DFT results

Q: What does DFT-PBEsol give for Sc4Li4Te7Se (R3m) (remark: doubtful: the gap is so narrow that the bands may be inverted)?
A: The direction-averaged hole mass mh (harmonic mean) is 0.234 mₑ.

Task: estimate the DFT-r2SCAN result for tetragonal In1 Ni1 Pt6 (P4/mmm).
Answer: mean atomic volume 15.2 A^3/atom

In the lab, Cs3AlF6 (Fm-3m) shows a volume of 20.26 Å³/atom (diffraction).
Task: estimate the DFT-PBEsol result for tetragonal Cs3AlF6 (cesium hexafluoroaluminate) (I4/mmm).
Answer: mean atomic volume 19.9 A^3/atom

Q: What does DFT-HSE06 give for orthorhombic As1 Cd1 P1 Sn1 (Ama2) (C2 order with 58% unlike pairs) (remark: doubtful: it includes the strain energy of another functional's geometry)?
A: The energy relative to the I212121 ordering is 2.428 meV per atom.